First-principles data

[a learned potential, on a structure that the potential relaxed and DFT didn't] Nb2SnS4 (R32, No. 155): volume after relaxation with a machine-learning interatomic potential instead of DFT = 19.95 A^3/atom, ΔEf with both energy and relaxation from an ML potential instead of DFT = -1.057 eV atom⁻¹, ΔE_MLIP vs. competing phases (MLIP-relaxed, not DFT-relaxed) = 60 meV per atom
[HSE06 hybrid DFT] Lu3Al5O12 (Ia-3d): calculated smallest direct band-gap energy Eg,dir = 6.62 eV, bandgap calculated with spin–orbit coupling (SOC) = 6.60 eV; vs experimental value: optical gap = 7.5 eV (garnet, Ce3+-activated phosphor host)
[r2SCAN meta-GGA] Zr8MnZnCa6O24 (R3, No. 146): largest atomic magnetic moment = 4.17 μB, magnetic polarization J = 0.00 T, energetic preference for ferromagnetism over the lowest-lying alternative ordering = -1 meV per magnetic atom
[r²SCAN+rVV10] Zr15Cs4C12O6 (P-3, No. 147): net magnetic moment μ = 0.00 Bohr magnetons per atom
[r2SCAN meta-GGA] AlHf2N MAX phase, (10-10) surface (remark: on (10−10), with the saddle 0.60 eV below the gas): energy barrier for dissociating gaseous H2O on the surface (r²SCAN) = 0.00 eV
[HSE06 hybrid DFT] YBO3 (R-3c): net magnetic moment μ = 0.00 Bohr magnetons per atom
[r²SCAN+rVV10] MoHg6As7P7 (R3): shear modulus = 12 GPa, tensile modulus = 32 GPa
[DFT (PBEsol)] Nb6Zr12Hf8CaN27 (Fm-3m, No. 225): net magnetic moment μ = 0.00 Bohr magnetons per atom
[r²SCAN+rVV10] Ca4As2O (Pnma), (111) surface (remark: may be polar): surface energy per unit area = 0.82 J m-2
[r²SCAN+rVV10] AuCs2I5 (I4mm, No. 107): conduction-band density of states effective mass = 1.62 m0, hole DOS mass = 1.97 m0, minimum energy separation to the next conduction band for states near the CBM = 2.26 eV, electron effective mass in the lightest direction = 0.45 m0, maximum directional electron effective mass = 20.86 m0, magnitude of the exchange splitting of the conduction band edge = 0.00 eV
[r²SCAN+rVV10] CuSi2N3 (Cmc21, No. 36), (110) surface: surface energy per unit area = 1.97 J m-2
[r2SCAN meta-GGA] TaMg2Ag3O6 (P63/mcm, No. 193), V(O)^0 center: vacancy-induced change in total magnetic moment = 0.00 μB
[r2SCAN meta-GGA] La5Se7 (C2/m, No. 12): B0 = 59 GPa
[r²SCAN+rVV10] AlZn4TlLi2S8 (P-42m, No. 111): net magnetic moment μ = 0.00 Bohr magnetons per atom
[r2SCAN meta-GGA] Nd4Si2O7S3 (I41/amd, No. 141): atomic volume = 15.9 A^3/atom
[r2SCAN meta-GGA] SnBeAs2 (P-4m2, No. 115), face: (0 0 1): weighted surface energy γ̄ (Wulff shape) = 0.82 J m-2, ECS flatness = 1.12, elongation of the crystal's equilibrium form = 1, sphericity of the Wulff shape = 0.94, formation energy at a particle size of 5 nm = -0.094 eV atom⁻¹, area fraction of {001} facets in the Wulff shape = 12 %
[r²SCAN+rVV10] AgLiKSbS4 (P-421m, No. 113): atomic volume = 24.1 A^3/atom
[r²SCAN+rVV10] Cu4Hf8CsSi8P4Se4Br (Cmmm, No. 65): volumetric mass density = 7.71 g/cm3, energy above the lowest-energy combination of other phases = 30 meV per atom, energy of cohesion = 5.50 eV atom⁻¹, Fermi-level density of states = 0.15 per eV per atom
[r²SCAN+rVV10] HfPtSn (F-43m): net magnetic moment μ = 0.00 Bohr magnetons per atom
[r2SCAN meta-GGA] NiBi3Ge2Sb3O18 (P321, No. 150): shear modulus = 74 GPa, tensile modulus = 192 GPa
[r2SCAN meta-GGA] Rb6K2Na3InAl4F24 (R3m): self-trapped hole level depth = 4.21 eV, EST (hole) = 2.05 eV
[r2SCAN meta-GGA] TlHfO5As (Pna21, No. 33): E_f = -2.24 eV atom⁻¹
[vdW-DF3-opt2] CuI (Pnma, No. 62): calculated energy gap = 1.22 eV; vs experimental value: CuI (F-43m): band gap = 2.95 eV
[DFT-LDA] BiPd6Pa (P4/mmm, No. 123): B0 = 175 GPa